CdPbSeTe (space group P3m1, #156); HSE06 hybrid DFT; calculated minimum vertical band gap: 2.007 eV
zincblende Si0.5Ge0.5 (space group F-43m, #216), -2% uniaxial strain along [111]; DFT-LDA; calculated minimum vertical band gap: 1.307 eV
ordered ZrGe0.5Si0.5O4 (space group I-4, #82), -2% biaxial strain in the (001) plane; rSCAN; calculated minimum vertical band gap: 5.075 eV
MgCdO2 (space group P4/nmm); HSE06@PBE; calculated minimum vertical band gap: 2.825 eV
Ca2BiNbO6 (space group Pmm2, #25); PBE0@PBE; calculated minimum vertical band gap: 3.847 eV
aluminium antimonide; PBE0; calculated minimum vertical band gap: 2.971 eV [lab value: smallest direct gap 2.15 eV]
ilmenite-type zinc tin trioxide (space group R-3, #148); HSE06 hybrid DFT; calculated minimum vertical band gap: 3.075 eV [lab value: band gap 3.7 eV (powder, optical absorption)]
ordered InGa0.5Al0.5O3 (space group R3, #146), -0.75% biaxial strain in the (11-20) plane; PBE+D3; calculated minimum vertical band gap: 2.227 eV
greenockite (cadmium monosulfide); r2SCAN meta-GGA; calculated minimum vertical band gap: 1.633 eV [lab value: band gap 2.58 eV (at 1.3 K)]
Al3GaS6 (space group R3); HSE06@PBE; calculated minimum vertical band gap: 3.027 eV
tungsten(IV) telluride, sheet, +1% biaxial strain in its plane; HSEsol; calculated minimum vertical band gap: 1.516 eV
t-tellurium; GW (G₀W₀@PBE); calculated minimum vertical band gap: 0.439 eV [lab value: band gap 0.33 eV (298 K)]
hafnium germanate (space group Cmmm, #65), on the lattice of TiGeO4; HSEsol; calculated minimum vertical band gap: 3.576 eV
dicopper selenide (space group Pn-3m, #224); GW (G₀W₀@LDA); calculated minimum vertical band gap: 2.593 eV [lab value: Cu2Se (fluorite, Fm-3m): band gap 1.2 eV (300 K, direct, uncertain)]
ordered Ge0.5Si0.5O2 (space group Cc, #9), -1.6% biaxial strain in the (001) plane; revPBE; calculated minimum vertical band gap: 4.117 eV
SnMgO2, sheet, +3% uniaxial strain along a shortest lattice vector, other dimensions held; HSEsol; calculated minimum vertical band gap: 3.964 eV